formula, symmetry, case, functional, remark, result, experimental value
orthorhombic MoPt2, #71, -2% (010) biaxial strain, MEAM (force field), -, cell volume per atom 14.7 Å³/atom, unstrained MoPt2 (Immm): volume = 14.77 Å³/atom (diffraction)
monoclinic CoPtCu5, #8, "+2% (001) biaxial strain, out-of-plane dimension fixed", EAM (force field), -, energy relative to the unstrained structure 8.927 meV/atom; average in-plane stress (tensile positive) 5.582 GPa, -
rhombohedral Mg2Mn2S3Te, #160, -, DFT-PBEsol, -, ΔE_f -0.70 eV atom⁻¹, -
monoclinic Ta2Au, #12, using the V2Au cell parameters, vdW-DF-cx, -, theoretical band gap 0.00 eV, -
rock-salt mercuric telluride, #225, -, TASK, -, theoretical band gap 0.00 eV, "HgTe (zincblende, F-43m): band gap = 0.0 eV (298 K, zero-gap, direct)"
orthorhombic Ga4Al3P4As3, #44, -, PET-OMat-S (machine-learned potential), -, ΔE_f -0.46 eV atom⁻¹, -
trigonal MgCo2F6, #162, -, vdW-DF-cx, doubtful: it includes the strain energy of another functional's geometry, ΔE_f -2.32 eV atom⁻¹, -
trigonal TaV5, #164, -, vdW-DF2, -, DOS within ~0.2 eV of E_F 1.696 states/eV per atom, -
LuZn2SbO6, R3, -, TASK, -, theoretical band gap 3.74 eV, -
monoclinic TiVS3Se, #6, -, DFT (LDA), -, magnetic moment per atom 0.08 μB per atom, -
rhombohedral Au5Sn, #155, -, hybrid DFT (HSE06), -, DOS within ~0.2 eV of E_F 0.221 states/eV per atom, -
rhombohedral Ca4CdPb2, #166, -, PET-MAD-S 1.6 (machine-learned potential), -, ΔE_f -0.61 eV atom⁻¹, -